| formula | space group | theory | mean atomic volume [Å³/atom] | measured |
|---|---|---|---|---|
| hcp Mg | #194 | PBE | 22.9 | volume = 23.24 Å³/atom (diffraction) |